Crystal, Symmetry, System, Functional, Remark, Result, experiment
(112̄0)-oriented KIrS₂ surface, "R3m, No. 160", film thickness 5.5 Å, r²SCAN+SOC, -, electron affinity χ 3.47 eV, -
Ta₅Si, "Cmmm, No. 65", -, DFT (r2SCAN), -, mean atomic volume 17.3 A^3/atom, -
V3WCr, C2/m, "(001) surface, 17.5 Å film", DFT (PBEsol), -, workfunction 3.87 eV, -
AgNi₅Te₈, "I4̄m2, No. 119", "neutral silver antisite on the tellurium site (next to 4 Ni), 28-site supercell", TM, -, density of electronic states g(E) within roughly 0.4 eV on either side of the Fermi level 0.590 states/eV per atom, -
In₃GaAl₃N₇, "R3m, No. 160", "neutral missing indium atom (site 3 of 3), relative to the pure elements, supercell of 42 atoms", DFT (r2SCAN), -, formation enthalpy 5.76 eV, -
Ti₃Ni₃GeSi₂, -, "slab model of the (101̄0) surface, thickness ≈ 10 Å, indices referred to the ordered cell, Sn substituted for the outermost Si", HISS, -, calculated band gap Eg 0.00 eV, -
Pd2Te, I4/mmm, "(001) surface, 4.1 Å film", hybrid DFT (HSE06), doubtful, density of electronic states g(E) within roughly 0.2 eV on either side of the Fermi level 0.353 states/eV per atom, -
orthorhombic copper germanate, "Pmma, No. 51", "substitutional tin on the copper site, sublattice concentration 1/6", hybrid DFT (HSE06), "not the ground state; doubtful: the moment doesn't fit the electron count, so bands are partly filled on this k-mesh", calculated largest energy gap near the Fermi level 1.562 eV; calculated highest occupied to lowest unoccupied eigenvalue gap 0.000 eV; net spin magnetization integrated over the cell 3.25 μB; maximum site-projected spin moment 0.692 μB, "undoped CuGeO3 (orthorhombic chain germanate, Pmma): band gap 3.5 eV (optical absorption)"